We ran DD-RSH-CAM with spin-orbit coupling on Ga3InN4 (Cm, no. 8) and found that its theoretical energy band gap is 2.4 eV. Experimentally, Ga3InN4 (alloy, P63mc) has a band gap of 2.55 eV (film, 105 nm, 295 K, optical transmission).
When O6RaSrTi2 (P4/mmm, no. 123) (face: (1 0 0)) is calculated with a search for surface states (r2SCAN), the theoretical total in-gap energy width of surface states is 1.40 eV, the theoretical band gap narrowing due to occupied surface states is 1.23 eV and the theoretical extent of unoccupied surface states into the band gap is 0.18 eV.
When AgAlS4Sn (P4322, no. 95) is calculated with r2SCANh, the theoretical minimum vertical gap between the valence and conduction bands is 1.91 eV, the theoretical electronic band gap Eg with SOC included is 1.89 eV, the mass per unit volume is 4.41 g/cm³ and the formation energy with respect to competing phases is 20 meV atom⁻¹.
We ran r2SCAN+rVV10 on the neutral Se vacancy in BaCuSe3Y (Cmcm, no. 63) (Se-rich) and found that its E_form is 4.0 eV.
When AuNb6Ta (Pm-3, no. 200) is calculated with r²SCAN, the mass per unit volume is 10.73 g/cm³, the formation energy with respect to competing phases is 10 meV atom⁻¹, the cohesive energy per atom is 6.29 eV/atom and the density of states at the Fermi level is 1.47 per eV per atom.
When cubic BaO3Sn (Pm-3m, no. 221) is calculated with DD-RSH-CAM with spin-orbit coupling, the offset of the lowest direct gap above the band gap calculated with DD-RSH-CAM is 0.33 eV.
We ran HSE06 on KLuSe3Zn (Cmcm, no. 63) and found that its ΔEf is -1.6 eV/atom.
We ran HSE06 on SrW2O6 (C2/m) and found that its V/N is 14 Å³/atom.
We ran r2SCAN+rVV10 on cubic O3SnSr and found that its CBM effective mass is 0.24 mₑ.
When the C2SiY4 (023) surface (Cmcm, no. 63) is calculated with r2SCAN+rVV10, the γ_surf is 1.4 J m⁻².
We ran HSE06 on Ca(VO)2(PO4)2 (Fdd2) and found that its V/N is 11 Å³/atom. When it is measured, the volume is 11.15 Å³/atom (293 K, diffraction).
When Al12Ca (I4/mmm, no. 139) is calculated with r²SCAN, the r²SCAN adsorption energy of O is -2.102 eV.
We ran HSE06 on Au2BaS2 (I41/amd, no. 141) and found that its theoretical energy band gap is 2.6 eV. Experimentally, it has a band gap of 2.49 eV.
When a dilute Cu impurity in Ge2Hf3 (P4/mbm, no. 127) is calculated with r²SCAN, the E_sol(Cu_Hf) is 1.17 eV, the enthalpy of solution of Cu substituting for Hf at the solubility limit is 1.28 eV, the volume change per Cu atom substituting for Hf is -6.5 Å3 and the Cu_Hf–vacancy binding energy is 0.64 eV.
We ran r²SCAN on LiNSr (Pnma, no. 62) and found that its V/N is 17 Å³/atom.
We ran r²SCAN on the (001) surface of Y6In3O2 (I4/mmm) and found that its r2SCAN E_ads(N2, molecular) is -1.21 eV.